Calculated properties

| Compound | Space group | Case | Theory | Remark | Result | observed |
|---|---|---|---|---|---|---|
| Pt5Ge2 (platinum germanide) | C2/c, no. 15 | (100)-oriented surface, 10.7-Å-thick slab | DFT-r2SCAN | - | work function 4.99 eV | - |
| ScHf3N2 (scandium hafnium nitride) | P-3m1, no. 164 | neutral N monovacancy (next to 4 Hf and 2 Sc), pure-element reservoirs, 36-atom supercell | DFT-HSE06 | doubtful: it includes the strain energy of another functional's geometry | formation energy 3.88 eV | - |
| V6IrGe | Pm-3 | neutral Ir vacancy, 32-atom cell, from the pure elements | DFT-HSE06 | doubtful: it includes the strain energy of another functional's geometry | formation energy 5.93 eV | - |
| Y2CuGeBi | P63/mmc, no. 194 | neutral Y monovacancy, pure-element reservoirs, 30-atom supercell | DFT-r2SCAN | - | formation energy 4.28 eV | - |
| CdZnSSe | Pm, no. 6 | - | DSH | - | computed widest gap near the Fermi level 2.324 eV; computed gap between filled and empty levels 2.324 eV | Cd0.5Zn0.5S0.5Se0.5 (wurtzite, P63mc): band gap = 2.45 eV (film, 300 K, optical transmission) |
| V5Al3 | I-4m2 | (100) surface, 9.2 Å film | DFT-HSE06 | doubtful: it includes the strain energy of another functional's geometry | surface energy 2.51 J/m2 | - |
| intermetallic V3Cu | Cmmm, no. 65 | (100)-oriented surface, 9.2-Å-thick slab | optPBE-vdW | - | work function 4.00 eV | - |
| In4P3As | P3m1 | (11-20) surface, 8.4 Å film | DFT-r2SCAN | - | surface energy 0.59 J/m2 | - |
| CaAg4ZnGa2 | R-3m | (10-10) surface, 5.1 Å film | DFT-r2SCAN | doubtful | density of states within about 0.2 eV of the Fermi level 0.373 states/eV per atom | - |
| Sr4Fe4O11 | Cmmm | Cl substituting for O (site 2 of 3), 1 in 22 | DFT-PBEsol | not the ground state | substitution energy 2.47 eV | - |
| LaTaN2O | Pmc21, no. 26 | (110)-oriented surface, 9.9-Å-thick slab | optB88-vdW | - | ionization energy 5.52 eV | - |
| Ni5Si (nickel silicide) | - | thin film exposing the (010) face, thickness of about 11 Å, with substitution of the outermost Ni by Cu | DFT (LDA) | - | density of states within about 0.2 eV of the Fermi level 0.869 states/eV per atom | - |
| intermetallic Ni4InSn6 | I-42m, no. 121 | (001)-oriented surface, 14.1-Å-thick slab | optB86b-vdW | - | work function 4.58 eV | - |
| Hf5Ta2C7 (hafnium tantalum carbide) | C2/m, no. 12 | N substitutional on C (site 4 of 4), 1 of 21 replaced | BEEF-vdW | doubtful: it includes the strain energy of another functional's geometry | substitution energy -1.65 eV | - |
| Ni2CuAgInSn | Amm2, no. 38 | - | DFT-r2SCAN | - | density of states within about 0.4 eV of the Fermi level 0.460 states/eV per atom; energy of mixing from Ni2CuAgIn2 and Ni2CuAgSn2 in the Amm2 structure -21.30 meV/atom | - |
| intermetallic RuPt | P4/mmm, no. 123 | (110)-oriented surface, 9.5-Å-thick slab | vdW-DF-cx | - | work function 5.45 eV | - |
| intermetallic TiNb2Mo3 | Amm2, no. 38 | (010)-oriented surface, 6.8-Å-thick slab | PET-MAD-S 1.6 (machine-learned potential) | - | surface energy 2.59 J/m2 | - |
| CaAu3Zn3 | - | (0001) film, about 10 Å thick (on the ordered crystal's own axes) | DFT-HSE06 | - | density of states within about 0.2 eV of the Fermi level 0.274 states/eV per atom | - |
| BaMg9Al3 | C2/m | Cu substituting for Mg (10-fold site), 1 in 36 | DFT-r2SCAN | doubtful | density of states within about 0.4 eV of the Fermi level 0.386 states/eV per atom | - |
| Sc6Si2Te3Se | P-1 | neutral Te vacancy (site 2 of 2), 36-atom cell | r2SCAN+SOC | - | density of states within about 0.4 eV of the Fermi level 0.429 states/eV per atom | - |
| WIr3 | Pm-3m | - | vdW-DF3-opt2 | - | density of states within about 0.4 eV of the Fermi level 0.787 states/eV per atom | - |
| intermetallic BaAuGa2 | Cmcm, no. 63 | - | DFT-HSE06 | - | density of states within about 0.2 eV of the Fermi level 0.386 states/eV per atom | - |
| YScCSe | P63mc, no. 186 | (11-20)-oriented surface, 5.4-Å-thick slab | DFT-HSE06 | doubtful: this k-mesh is coarse for a metal | ionization energy 4.09 eV | - |
| Ca2MgAu | P4/mmm | neutral Mg vacancy, 32-atom cell, from the pure elements | DFT (LDA) | doubtful: it includes the strain energy of another functional's geometry | formation energy 0.99 eV | - |
| intermetallic Ba2Ag4Zn3Ga | P-4m2, no. 115 | neutral Ag monovacancy (site 1 of 3), periodic cell with 30 atoms | HSE12s | - | density of states within about 0.4 eV of the Fermi level 0.482 states/eV per atom | - |
| intermetallic HfNi3Zn2 | P-3m1, no. 164 | In substitutional on Zn (next to 3 Hf, 8 Ni and 3 Zn), 1 of 12 replaced | DFT (LDA) | doubtful: it includes the strain energy of another functional's geometry | substitution energy 0.52 eV | - |
| intermetallic Cr3Ni | Pm-3n, no. 223 | Zn substitutional on Ni, 1 of 8 replaced | PET-OMat-S (machine-learned potential) | - | substitution energy 0.46 eV | - |
| intermetallic Sc4WRu5 | P4/mmm, no. 123 | (110)-oriented surface, 4.4-Å-thick slab | HISS | - | work function 3.92 eV | - |
| intermetallic Ba2Pd3Ga4Sn | C222, no. 21 | - | HSEsol | - | density of states within about 0.4 eV of the Fermi level 0.453 states/eV per atom | - |
| SrMg3SnN4 (strontium magnesium tin nitride) | Cm, no. 8 | (010)-oriented surface, 5.2-Å-thick slab | DFT-HSE06 | - | computed smallest direct gap 0.490 eV | - |
| Ti5As2S | Pbam, no. 55 | O substitutional on S, 1 of 4 replaced | DFT-PBEsol | - | substitution energy -1.92 eV | - |
| CuTa2O6 (copper tantalum oxide) | P-1, no. 2 | (100)-oriented surface, 3.6-Å-thick slab | DFT-r2SCAN | not the ground state | electron affinity 5.17 eV | - |